{"compound": "Ca2AgCdO4", "space_group": "#12", "method": "PBE0", "computed min. direct gap [eV]": 3.04, "calculated density [g/cm3]": 5.62}
{"compound": "Ni2ZnSn", "space_group": "#225", "method": "r2SCAN", "bulk modulus K [GPa]": 157}
{"compound": "BaNiF4", "space_group": "#36", "method": "PBE", "mean atomic volume [Å^3/atom]": 15, "experiment": "volume 14.59 Å³/atom (296 K, diffraction)"}
{"compound": "La4RhCl5", "space_group": "#71", "method": "r²SCAN+rVV10", "formation energy from the elements [eV atom⁻¹]": -2.1}
{"compound": "Ba2SrPb2O7", "space_group": "#36", "system": "start: r²SCAN", "method": "GW (G0W0 from r²SCAN)", "computed energy gap [eV]": 2.1}
{"compound": "Li3BS3", "space_group": "#161", "method": "r2SCAN", "magnetic moment per atom [μ_B/atom]": 0.0}
{"compound": "Sr2YInTe4", "space_group": "#12", "method": "r2SCAN", "mean atomic volume [Å^3/atom]": 36}
{"compound": "Ni3MoO6", "space_group": "C2", "method": "r²SCAN+U", "calculated density [g/cm3]": 5.54}